DFT results

formula	symmetry	system	method	remark	result	experimental value
vacancy-ordered layered perovskite caesium bismuth bromide	-	-	DFT-PBEsol	-	lattice parameter along the a axis 7.912 angstrom; length of lattice vector c 9.810 angstrom; density ρ 4.795 g/cc; average distance from each atom to its closest neighbor 3.033 angstrom; minimum first-shell coordination distance d_min of Cs 3.900 angstrom; longest Cs bond length in the first coordination shell 4.042 angstrom	a = 7.967, c = 9.842 Å (layered vacancy-ordered perovskite, 300 K, powder XRD), density 4.65 g/cm³
Ta₂VMn	P2/m, monoclinic	-	DFT-PBE	-	lattice parameter along the a axis 2.830 angstrom; lattice parameter b 4.204 angstrom; length of lattice vector c 5.217 angstrom; density ρ 12.71 g/cc; average distance from each atom to its closest neighbor 2.626 angstrom; lattice parameter β (conventional cell) 100.2 °	-
MnP-type nickel monosilicide	-	-	DFT-PBE	-	lattice parameter along the a axis 5.190 angstrom; lattice parameter b 3.351 angstrom; length of lattice vector c 5.623 angstrom; density ρ 5.896 g/cc; average distance from each atom to its closest neighbor 2.288 angstrom	a = 5.182, b = 3.334, c = 5.619 Å (powder X-ray diffraction, on the paper's own axes), density 5.86 g/cm³ (B31 (MnP type))
gamma-titanium monoaluminide	-	-	DFT-PBEsol	-	lattice parameter along the a axis 2.796 angstrom; length of lattice vector c 4.042 angstrom; density ρ 3.935 g/cc; average distance from each atom to its closest neighbor 2.796 angstrom; minimum first-shell coordination distance d_min of Al 2.796 angstrom; longest Al bond length in the first coordination shell 2.827 angstrom	TiAl (tetragonal P4/mmm): a = 2.826, c = 4.074 Å (phase in multiphase Dy-doped Ti-Al alloy, XRD Rietveld refinement); TiAl (γ, tetragonal, P4/mmm): density 3.84 g/cm³
HgZnTe₂	P4̄m2, tetragonal	ε_biax = +3% in the (110) plane	DFT-PBE	-	lattice parameter along the a axis 4.510 angstrom; length of lattice vector c 6.649 angstrom; density ρ 6.412 g/cc; average distance from each atom to its closest neighbor 2.762 angstrom; minimum first-shell coordination distance d_min of Hg 2.888 angstrom; longest Hg bond length in the first coordination shell 2.888 angstrom	-
IrCuF₈	Imm2, orthorhombic	-2.25% [100] uniaxial strain	DFT-PBEsol	-	lattice parameter along the a axis 6.256 angstrom; lattice parameter b 7.463 angstrom; length of lattice vector c 5.646 angstrom; density ρ 5.136 g/cc; average distance from each atom to its closest neighbor 1.839 angstrom; minimum first-shell coordination distance d_min of Ir 1.860 angstrom	-
Sr₂ZrTiO₆	I4/m, tetragonal	ε_biax = +1.5% in the (001) plane	DFT-PBE	-	lattice parameter along the a axis 5.773 angstrom; length of lattice vector c 8.089 angstrom; density ρ 5.056 g/cc; average distance from each atom to its closest neighbor 2.133 angstrom; minimum first-shell coordination distance d_min of Zr 2.083 angstrom; longest Zr bond length in the first coordination shell 2.119 angstrom	-
FeCo₃S₈	R3̄, rhombohedral	-	DFT-PBE	-	lattice parameter along the a axis 7.742 angstrom; length of lattice vector c 9.490 angstrom; density ρ 4.946 g/cc; average distance from each atom to its closest neighbor 2.212 angstrom; minimum first-shell coordination distance d_min of S 2.144 angstrom; longest S bond length in the first coordination shell 2.305 angstrom	-
AlYO₃	P3m1, trigonal	pressure: 4 GPa	DFT-PBEsol	-	lattice parameter along the a axis 3.308 angstrom; length of lattice vector c 5.970 angstrom; density ρ 4.811 g/cc; average distance from each atom to its closest neighbor 1.969 angstrom; minimum first-shell coordination distance d_min of Y 2.178 angstrom; longest Y bond length in the first coordination shell 2.249 angstrom	AlYO3 (orthorhombic perovskite, Pnma) at ambient pressure: density 5.35 g/cm³
Si₅Ge₃	P4̄3m, cubic	pressure: 0.5 GPa	DFT-PBEsol	-	lattice parameter along the a axis 5.501 angstrom; density ρ 3.574 g/cc; average distance from each atom to its closest neighbor 2.370 angstrom; minimum first-shell coordination distance d_min of Si 2.358 angstrom; longest Si bond length in the first coordination shell 2.390 angstrom; ΔV/V_0 -0.570 %	-
Rb₂PdC₂	P3̄m1, trigonal	-	DFT-PBEsol	-	lattice parameter along the a axis 5.339 angstrom; length of lattice vector c 5.233 angstrom; density ρ 3.874 g/cc; average distance from each atom to its closest neighbor 2.155 angstrom	a = 5.323, c = 5.299 Å (4 K, neutron powder diffraction)
BaSnN₂C₂S₂Cl₂	Pm, monoclinic	-	DFT-PBEsol	-	lattice parameter along the a axis 5.780 angstrom; lattice parameter b 4.341 angstrom; length of lattice vector c 8.632 angstrom; density ρ 3.452 g/cc; average distance from each atom to its closest neighbor 1.900 angstrom; lattice parameter β (conventional cell) 100.3 °	-
Pt₃Pb₂TeS	R3m, rhombohedral	ε_biax = +1.5% in the (0001) plane	DFT-PBE	doubtful	lattice parameter along the a axis 6.404 angstrom; length of lattice vector c 14.32 angstrom; minimum first-shell coordination distance d_min of Te 2.595 angstrom; longest Te bond length in the first coordination shell 2.595 angstrom	-
Pt₂Ni₂GeSi₃	Pm, monoclinic	+2.4% [001] uniaxial strain	DFT-PBE	-	lattice parameter along the a axis 5.440 angstrom; lattice parameter b 3.460 angstrom; length of lattice vector c 6.060 angstrom; density ρ 9.674 g/cc; average distance from each atom to its closest neighbor 2.376 angstrom; minimum first-shell coordination distance d_min of Ni 2.317 angstrom	-
Ga₂AsSb	R3m, rhombohedral	-	DFT (r2SCAN)	-	lattice parameter along the a axis 4.178 angstrom; length of lattice vector c 40.93 angstrom; density ρ 5.413 g/cc; average distance from each atom to its closest neighbor 2.518 angstrom; minimum first-shell coordination distance d_min of Sb 2.595 angstrom; longest Sb bond length in the first coordination shell 2.654 angstrom	-
TiW₂NbS₈	P3m1, trigonal	ε_biax = -2% in the (0001) plane	PBE+D3(BJ)	-	lattice parameter along the a axis 3.157 angstrom; length of lattice vector c 24.03 angstrom; density ρ 6.124 g/cc; average distance from each atom to its closest neighbor 2.409 angstrom; minimum first-shell coordination distance d_min of S 2.384 angstrom; longest S bond length in the first coordination shell 2.438 angstrom	-
SnGeTe₂	Pmn2₁, orthorhombic	ε_biax = +0.8% in the (010) plane	rVV10	-	lattice parameter along the a axis 4.432 angstrom; lattice parameter b 12.20 angstrom; length of lattice vector c 4.791 angstrom; density ρ 5.726 g/cc; average distance from each atom to its closest neighbor 2.911 angstrom; minimum first-shell coordination distance d_min of Te 2.807 angstrom	-
β-iron monoboride	Pnma, orthorhombic	ε_biax = -1% in the (001) plane	DFT-PBE	-	lattice parameter along the a axis 5.389 angstrom; lattice parameter b 2.918 angstrom; length of lattice vector c 4.037 angstrom; density ρ 6.974 g/cc; average distance from each atom to its closest neighbor 1.957 angstrom; minimum first-shell coordination distance d_min of B 1.784 angstrom	FeB (Pnma): a = 5.51, b = 2.95, c = 4.06 Å (powder, room-temperature XRD, on the paper's own axes); unstrained FeB (orthorhombic, Pnma): density 6.7 g/cm³
RhAsF	P3m1, trigonal	pressure: 2 GPa	rev-vdW-DF2	-	lattice parameter along the a axis 3.470 angstrom; length of lattice vector c 4.479 angstrom; density ρ 6.997 g/cc; average distance from each atom to its closest neighbor 2.349 angstrom; average of the 6 shortest interatomic distances from the Rh site 2.361 angstrom	-
SnSi₇C₈	Cm, monoclinic	ε_biax = +1% in the (001) plane	DFT-PBEsol	-	lattice parameter along the a axis 13.83 angstrom; lattice parameter b 3.168 angstrom; length of lattice vector c 10.44 angstrom; density ρ 3.833 g/cc; average distance from each atom to its closest neighbor 1.900 angstrom; minimum first-shell coordination distance d_min of Sn 2.094 angstrom	-
Ga₂Al₂As₃Bi	Pm, monoclinic	ε_biax = -1.5% in the (001) plane	DFT-PBE	-	lattice parameter along the a axis 7.144 angstrom; lattice parameter b 4.125 angstrom; length of lattice vector c 7.311 angstrom; density ρ 5.116 g/cc; average distance from each atom to its closest neighbor 2.505 angstrom; minimum first-shell coordination distance d_min of Ga 2.510 angstrom	-
GeSn₂N₄	Pm, monoclinic	-	DFT-PBEsol	-	lattice parameter along the a axis 8.458 angstrom; lattice parameter b 3.306 angstrom; length of lattice vector c 8.484 angstrom; density ρ 5.848 g/cc; average distance from each atom to its closest neighbor 1.940 angstrom; lattice parameter β (conventional cell) 118.8 °	-
ScMnNi₄In₂	R3̄m, rhombohedral	ε_biax = +1.5% in the (0001) plane	DFT-PBE	-	lattice parameter along the a axis 4.432 angstrom; length of lattice vector c 21.21 angstrom; density ρ 7.792 g/cc; average distance from each atom to its closest neighbor 2.600 angstrom; minimum first-shell coordination distance d_min of Ni 2.564 angstrom; longest Ni bond length in the first coordination shell 3.212 angstrom	-
wurtzite boron nitride	-	-	DFT-PBEsol	-	lattice parameter along the a axis 2.541 angstrom; length of lattice vector c 4.203 angstrom; density ρ 3.507 g/cc; average distance from each atom to its closest neighbor 1.559 angstrom; minimum first-shell coordination distance d_min of B 1.559 angstrom; longest B bond length in the first coordination shell 1.574 angstrom	a = 2.55 Å (wurtzite, 300 K), density 3.48 g/cm³ (wurtzite, 300 K)
Sb₂SeTe₂	-	2D sheet	DFT-PBE	-	lattice parameter along the a axis 4.232 angstrom; average distance from each atom to its closest neighbor 2.974 angstrom; z_max − z_min of the atomic positions 7.282 angstrom	-
FeNiB	Ima2, orthorhombic	pressure: 8 GPa	DFT-PBEsol	-	lattice parameter along the a axis 4.149 angstrom; lattice parameter b 4.955 angstrom; length of lattice vector c 4.930 angstrom; density ρ 8.215 g/cc; average distance from each atom to its closest neighbor 2.097 angstrom; minimum first-shell coordination distance d_min of B 2.074 angstrom	-
WRuO₄	P4̄2₁m, tetragonal	-	DFT-PBEsol	-	lattice parameter along the a axis 4.759 angstrom; length of lattice vector c 5.669 angstrom; density ρ 9.028 g/cc; average distance from each atom to its closest neighbor 1.932 angstrom; minimum first-shell coordination distance d_min of O 1.890 angstrom; longest O bond length in the first coordination shell 2.071 angstrom	-
Cu₃Al₃N₂F₆	P4̄m2, tetragonal	pressure: 8 GPa	DFT-PBE	-	lattice parameter along the a axis 3.870 angstrom; length of lattice vector c 9.443 angstrom; density ρ 4.855 g/cc; average distance from each atom to its closest neighbor 1.936 angstrom; minimum first-shell coordination distance d_min of Cu 2.098 angstrom; longest Cu bond length in the first coordination shell 2.186 angstrom	-
niobium monophosphide (NbP)	I4₁md, tetragonal	ε_biax = +0.8% in the (001) plane	DFT-PBEsol	-	lattice parameter along the a axis 3.345 angstrom; length of lattice vector c 11.21 angstrom; density ρ 6.559 g/cc; average distance from each atom to its closest neighbor 2.523 angstrom; minimum first-shell coordination distance d_min of P 2.523 angstrom; longest P bond length in the first coordination shell 2.536 angstrom	unstrained NbP (NbP type, room-temperature phase, I41md): a = 3.325, c = 11.38 Å; unstrained NbP (β, I41md): density 6.48 g/cm³
PbZnSSe	Pmm2, orthorhombic	-	DFT (r2SCAN)	-	lattice parameter along the a axis 4.065 angstrom; lattice parameter b 4.261 angstrom; length of lattice vector c 6.523 angstrom; density ρ 5.638 g/cc; average distance from each atom to its closest neighbor 2.522 angstrom	-
Au₂AgSn	Amm2, orthorhombic	-	DFT-PBEsol	-	lattice parameter along the a axis 4.732 angstrom; lattice parameter b 5.967 angstrom; length of lattice vector c 10.42 angstrom; density ρ 14.01 g/cc; average distance from each atom to its closest neighbor 2.893 angstrom; minimum first-shell coordination distance d_min of Au 2.880 angstrom	-
Ga₄AlP₄As	Imm2, orthorhombic	ε_biax = +1.6% in the (001) plane	DFT-PBEsol	-	lattice parameter along the a axis 3.944 angstrom; lattice parameter b 3.944 angstrom; length of lattice vector c 26.99 angstrom; density ρ 3.993 g/cc; average distance from each atom to its closest neighbor 2.383 angstrom; minimum first-shell coordination distance d_min of Al 2.381 angstrom	-